First-principles data

We ran HSE06+D3 on orthorhombic hafnium triselenide in Cmcm, orthorhombic (+1% biaxial strain in the (010) plane, other dimensions held) and found that its calculated bandgap energy is 1.00 eV. In the lab, unstrained HfSe3 (P21/m) shows a band gap of 1.02 eV.